Ti3V3N [Fd-3m]
functional: r2SCAN
Drude plasma energy ħΩ_p: 1.98 eV
RMS Fermi velocity: 1.40 ×10⁵ m/s
ρ_0 × λ: 19.1 ×10⁻¹⁶ Ω m²

Bi4MgO8 [P-1]
functional: r2SCAN
energy separation between the two highest valence bands: 0.27 eV

Ba2Au3ZnIn4 [P-4m2]
functional: r2SCAN
worst-axis resistivity scaling figure of merit ρ_0 × λ: 30.4 ×10⁻¹⁶ Ω m²

Ca3Ru [Pnma]
functional: r2SCAN
optical dielectric constant (real part, 633 nm): -3.3
ε_2 at 633 nm: 17

Ca3BiRu4O14 [R-3m]
functional: r2SCAN
shear modulus: 97.8 GPa
Young's modulus (Y): 246 GPa
Poisson's ratio σ: 0.26
ρ_calc: 6.02 g/cm3
incompressibility K: 169 GPa
universal anisotropy: 0.05

Ta4AlC3 [P63/mmc]
functional: r2SCAN
shear modulus: 161 GPa
Young's modulus (Y): 396 GPa
Poisson's ratio σ: 0.23
ρ_calc: 12.8 g/cm3
incompressibility K: 248 GPa
universal anisotropy: 0.08
measured: shear modulus 132 GPa, Young's modulus 324 GPa (β, 413 MAX phase), Poisson's ratio 0.23 (β), density 13.2 g/cm³ (β, 413 MAX phase), bulk modulus 261 GPa (high-pressure X-ray diffraction)

CuTiPSe5 [P-1]
functional: HSE06
calculated energy band gap: 0.93 eV

BiSb2As [R3m]
functional: r²SCAN+rVV10
Bi-6s N(E_F) per eV per Bi atom: 0.017
Bi-6p N(E_F) per eV per Bi atom: 0.12
Sb-5s N(E_F) per eV per Sb atom: 0.021
Sb-5p N(E_F) per eV per Sb atom: 0.16
As-4s N(E_F) per eV per As atom: 0.040
As-4p N(E_F) per eV per As atom: 0.11

Y5AlS4 [I4/m]
functional: r2SCAN
B_0: 82 GPa

LuCuIn [P-62m]
functional: r2SCAN
Bader partial charge averaged over Lu sites: 1.56 e
Bader partial charge averaged over Cu sites: -1.08 e
Bader partial charge averaged over In sites: -0.48 e

Mg3In2Ga [Cmmm]
functional: r2SCAN
electronic density of states at the Fermi level N(E_F): 0.37 per eV per atom

AuHf4N3 [P63/mmc]
functional: r2SCAN
electronic density of states at the Fermi level N(E_F): 0.29 per eV per atom

VCrMn [P4mm]
functional: r2SCAN
reflectivity at 450 nm: 48 %
reflectivity at 550 nm: 49 %
reflectivity at 633 nm: 52 %
reflectivity at 650 nm: 54 %

La6RhAu3 [P21/c]
functional: r2SCAN
electronic density of states at the Fermi level N(E_F): 0.96 per eV per atom

RbAmW2O8 [C2/c]
functional: r²SCAN shifted to the HSE06 gap
long-wavelength limit of the optical refractive index n_∞: 2.00
high-frequency dielectric constant: 3.99
refractive index n (λ = 589 nm): 2.03
long-wavelength birefringence: 0.060
birefringence value (Δn) at λ = 589 nm: 0.066
Abbe number: 39

Ni4As3SeS4 [R3]
functional: r2SCAN
V/N: 15.6 Å3/atom

Pb2RuF8 [C2/m]
functional: r2SCAN
energy above the hull (EAH): 0.0 meV/atom
cohesive energy (E_coh): 4.06 eV/atom
ρ_calc: 6.21 g/cm3
formation enthalpy with spin-orbit coupling: -2.268 eV/atom

ordered Ta2Se0.5S0.5 [P4mm]
functional: r²SCAN+rVV10
average Bader volume per Ta atom: 16.1 Å³
average Bader volume per Se atom: 22.5 Å³
average Bader volume per S atom: 20.1 Å³

K2HfSnS4 [P2/m]
functional: r²SCAN + spin-orbit coupling
bandgap (r2SCAN, SOC included): 0.18 eV

KNd3Te8 [P21/c]
functional: HSE06
remark: 4f levels left out
calculated direct band gap: 0.92 eV
calculated E_g^SOC: 0.66 eV
calculated minimum direct band gap with spin-orbit coupling: 0.68 eV

Sc4Ga3Al [Pmm2]
functional: r2SCAN
total magnetic moment per atom: 0.09 Bohr magnetons per atom

Pb2VO2F5 [P-1]
functional: r²SCAN shifted to the HSE06 gap
refractive index n at 52° from [010] (λ = 589 nm): 1.88
refractive index (589 nm, 32° from c): 1.98
n(589 nm) at 21° from the a axis: 2.14

rock salt CeO
functional: r²SCAN+U
5d orbital population per Ce atom (occupied states): 1.7
barycentre of the filled part of the Ce 5d band referenced to the Fermi energy: -3.48 eV
4f orbital population per Ce atom (occupied states): 1.2
barycentre of the filled part of the Ce 4f band referenced to the Fermi energy: -1.14 eV
2p orbital population per O atom (occupied states): 4.7
barycentre of the filled part of the O 2p band referenced to the Fermi energy: -5.69 eV

Sc4C2AsS [P-6m2]
functional: r2SCAN
absorption cross section per unit volume of a small sphere in water from 400 to 700 nm: 18 μm²/μm³
absorption cross section per unit volume of a small sphere in water from 700 to 1350 nm: 7.4 μm²/μm³

BiFeSe [Pbca]
functional: r2SCAN
Fe-3d N(E_F) per eV per Fe atom: 0.80
Bi-6s N(E_F) per eV per Bi atom: 0.022
Bi-6p N(E_F) per eV per Bi atom: 0.48
Se-4p N(E_F) per eV per Se atom: 0.17

ordered Cs0.8K0.2F [I4/m]
functional: r2SCAN
V_zz at the Cs nucleus: 4.72 ×10²¹ V/m²
EFG asymmetry (Cs): 0.49
absolute value of the nuclear quadrupole coupling constant of cesium: 0.391 MHz
Cs NQR frequency ν_NQR (highest line): 0.082 MHz
V_zz at the K nucleus: 2.04 ×10²¹ V/m²
EFG asymmetry (K): 0.00

Na2U2SiO8F2 [I41/amd]
functional: r2SCAN
V_zz at the Si nucleus: -2.27 ×10²¹ V/m²
EFG asymmetry (Si): 0.00
V_zz at the F nucleus: 2.82 ×10²¹ V/m²
EFG asymmetry (F): 0.27

Fe2(HPO3)3 [P63/m]
functional: r²SCAN + spin-orbit coupling
MAE density: -0.10 MJ/m³
magnetocrystalline anisotropy energy: -0.066 meV per magnetic atom

SrPdAl11 [C2/m]
functional: r2SCAN
absorptive part of the interband relative permittivity at 3 eV: 13
absorptive part of the interband relative permittivity at 5 eV: 3.6

Rh2PtBi4 [Fdd2]
functional: r2SCAN
formation enthalpy: -0.18 eV/atom

L10 PtZn [P4/mmm]
functional: r2SCAN
V/N: 14.2 Å3/atom
measured: volume 14.40 Å³/atom (diffraction)

Pd2AlBi [P4/mmm]
functional: r2SCAN
CIELAB lightness: 83
colour parameter a*: -3
CIE b*: 1
metric chroma C*_ab: 3